Computed values

Within DFT-HSE06, Cs2Pt3Se4 (space group Fmmm, no. 69) is found to have an ε_∞ of 6.15, a refractive index of 2.48, an optical anisotropy Δn of 0.496, a sub-gap reflectivity R of 0.181 and an electronic polarizability α_e of 38.7 Å³ per formula unit.

Pb2UTeO8 (space group P21/c, no. 14) was studied in DFT-r2SCAN, where its volume per atom equals 14.9 A^3/atom. As measured, it has a volume of 14.77 Å³/atom (296 K, diffraction).

RbPdAlF6 (space group Pnma, no. 62) was studied in DFT-r2SCAN, where its upper limit of the phonon spectrum equals 704 cm^-1, its highest longitudinal-optic mode frequency at the Brillouin zone centre equals 704 cm^-1, its phonon band center equals 281 cm^-1, its Θ_D from the first moment of the phonon DOS equals 540 K, its max. phononic bandgap width equals 8 cm^-1 and its zero-point energy equals 52.3 meV per atom.

Hf3O3N2 (space group Cm, no. 8) (600 K) was studied in DFT-r2SCAN, where its κ_ph equals 6.8 W/m-K, its isotopically pure lattice thermal conductivity equals 6.8 W/m-K, its κ_lat (grain size 100 nm) equals 4.3 W/m-K, its phononic thermal diffusivity equals 2.5 mm²/s, its heat capacity at constant volume (C_v) equals 2.74 MJ/(m³ K) and its mode-heat-capacity-weighted average anharmonic linewidth as a percentage of frequency equals 3.4.

RbZn4As3 (space group P4/mmm, no. 123) (300 K) was studied in DFT-r2SCAN, where its median mean free path of heat carriers equals 9.7 nm, its median heat-carrier speed equals 1.8 km/s and its median phonon lifetime (heat-carrying modes) equals 6.1 ps.

Within DFT-r2SCAN, Cu2O (space group Pn-3m) is found to have a mean linear CTE at 300 K of -0.7 10⁻⁶/K, an average linear thermal expansion coefficient between 300 and 1000 K of 0.8 10⁻⁶/K, a mean linear CTE at 300 K (full QHA) of -0.7 10⁻⁶/K, a mean Gruneisen coefficient γ(300 K) of -0.10, a thermal pressure coefficient at 300 K of -0.25 MPa/K and a ΔV_ZP/V_static of 0.60 % of volume. Experiment gives Cu2O (Pn-3m) a linear thermal expansion coefficient of 0.23 10⁻⁶/K (283 K) and a Grüneisen parameter of 0.235 (cubic, from measured expansion, bulk modulus and heat capacity).

indium(II) selenide (space group Pnnm, no. 58) was studied in r2SCAN+rVV10 (remark: without LO-TO splitting), where its highest optical phonon frequency at Γ equals 234 cm^-1. As measured, InSe (gamma (layered), R3m) has a highest zone-centre phonon of 227 cm⁻¹ (Raman).

Within r2SCAN+rVV10, AgInSbSe4 (space group Imma, no. 74) is found to have an average phonon frequency of the Ag atoms of 82 cm^-1, an average phonon frequency of the In atoms of 105 cm^-1, an average phonon frequency of the Sb atoms of 111 cm^-1 and an average phonon frequency of the Se atoms of 131 cm^-1.